Calculated properties

BeO (P42/mnm), +4.5% biaxial strain in the (110) plane, other dimensions held by optPBE-vdW => calculated bandgap 6.32 eV; vs expt.: unstrained BeO (wurtzite, P63mc): band gap 10.6 eV
Ti₃Rh₂NiGaAl₂ (Amm2) by BLYP => near-Fermi-level density of states (DOS, window half-width ≈ 0.2 eV) 0.461 states/eV per atom
ordered Cd₀.₂₅Zn₀.₂₅Hg₀.₅S₀.₂₅Te₀.₇₅ (Amm2) by r²SCAN => longest Te bond length in the first coordination shell 2.851 Å
Ba₂SrCu₃O₆ (C2/m), (100) in-plane biaxial strain of +0.8% by GGA-PBEsol => strain energy per atom 1.317 meV per atom, average in-plane normal stress (+ tensile, − compressive) 1.846 GPa
ordered ZnGePSb₀.₅As₀.₅ (P1), +2.4% equibiaxial strain in (001), other strain components zero by r²SCAN => strain energy per atom 12.29 meV per atom, average in-plane normal stress (+ tensile, − compressive) 3.452 GPa
Pb₂BiNbO₆ (P4/mmm) by MACE-MPA-0 (machine-learned potential) => softest optical mode frequency at q = 0 (negative if unstable) -265.3 cm-1
ordered PbSe₀.₂₅S₀.₅Te₀.₂₅ (Cmmm) by r²SCAN (remark: doubtful: the cell and its end members may not have kept one structure) => mixing enthalpy with respect to Cmmm Pb₄Se₃Te and Cmmm Pb₄S₃Te 19.09 meV per atom
ordered AlP₀.₄As₀.₂Sb₀.₄ (I-4m2) by HSE (remark: doubtful) => orientationally averaged effective hole mass (harmonic average) 0.291 m0
W2AlGaS8 (Cm), +4.5% shear strain between [010] and [100] by GGA-PBEsol => calculated bandgap 0.00 eV
Zr₄CN₃ (R-3m) by r²SCAN => near-Fermi-level density of states (DOS, window half-width ≈ 0.2 eV) 0.296 states/eV per atom
HgPb3S4 (P-43m) by N12-SX => atomic volume 33.2 Å3/atom
Ca₂ZnO₃ (Pnma) by HSE => calculated E_g^dir 4.672 eV
ordered Mg₀.₄Cd₀.₄Hg₀.₂Te (R3m) by HLE17 => calculated bandgap 1.06 eV
Ce₂AuZnSi₂ (P-6m2) by r²SCAN (remark: doubtful: the cell isn't fully relaxed) => near-Fermi-level density of states (DOS, window half-width ≈ 0.2 eV) 1.417 states/eV per atom, spin polarization near E_F 66.26 %, highest spin magnetic moment among all atomic sites 1.063 Bohr magnetons
WMoNiAl (F-43m), on the lattice of TaMoNiAl by SOGGA11 => calculated bandgap 0.00 eV
BaSrLaHfO₆ (Cm) by OFR2 => heat of formation -3.10 eV/atom